K3Bi3ZrS8 in R-3m / DFT-r2SCAN / band gap E_g neglecting spin-orbit coupling (r2SCAN): 2.21 eV
C18H14OS2 in P-1 / DFT-r2SCAN / band gap E_g neglecting spin-orbit coupling (r2SCAN): 2.61 eV
In₂O₃ in #160 / DFT-r2SCAN / band gap E_g neglecting spin-orbit coupling (r2SCAN): 1.12 eV [measured: In2O3 (cubic bixbyite, Ia-3): band gap 2.9 eV (indirect)]
Cl₆MgRbTl in #149 / DFT-r2SCAN / band gap E_g neglecting spin-orbit coupling (r2SCAN): 2.94 eV
AgB₂CsF₈ in #148 / DFT-r2SCAN / band gap E_g neglecting spin-orbit coupling (r2SCAN): 4.41 eV
C₆H₁₄Cl₂N₂O₂Pt in #7 / DFT-r2SCAN / band gap E_g neglecting spin-orbit coupling (r2SCAN): 3.17 eV
Ag₂RbS₄V in #40 / DFT-r2SCAN / band gap E_g neglecting spin-orbit coupling (r2SCAN): 1.11 eV
PbInBr2Cl in Cmcm / DFT-r2SCAN / band gap E_g neglecting spin-orbit coupling (r2SCAN): 2.43 eV
Bi₂Cs₃S₆Y in #12 / DFT-r2SCAN / band gap E_g neglecting spin-orbit coupling (r2SCAN): 2.33 eV
AlNa₃Sc₂Se₆ in #12 / DFT-r2SCAN / band gap E_g neglecting spin-orbit coupling (r2SCAN): 1.63 eV
As₂S₆SnTl₂ in #147 / DFT-r2SCAN / band gap E_g neglecting spin-orbit coupling (r2SCAN): 1.27 eV [measured: band gap 1.68 eV (powder, diffuse reflectance)]
Ga₂RaTe₄ in #97 / DFT-r2SCAN / band gap E_g neglecting spin-orbit coupling (r2SCAN): 0.91 eV
ordered GeSe₀.₈₇₅S₀.₁₂₅ in #2 / DFT-r2SCAN / band gap E_g neglecting spin-orbit coupling (r2SCAN): 1.09 eV
SrSnO3 in R-3 / DFT-r2SCAN / band gap E_g neglecting spin-orbit coupling (r2SCAN): 3.53 eV [measured: SrSnO3 (orthorhombic, Pnma): optical gap 3.88 eV (powder, UV-Vis reflectance)]
BeBr₄Cu₂ in #121 / DFT-r2SCAN / band gap E_g neglecting spin-orbit coupling (r2SCAN): 2.32 eV
ordered FrBr₀.₈Cl₀.₂ in #71 / DFT-r2SCAN / band gap E_g neglecting spin-orbit coupling (r2SCAN): 4.46 eV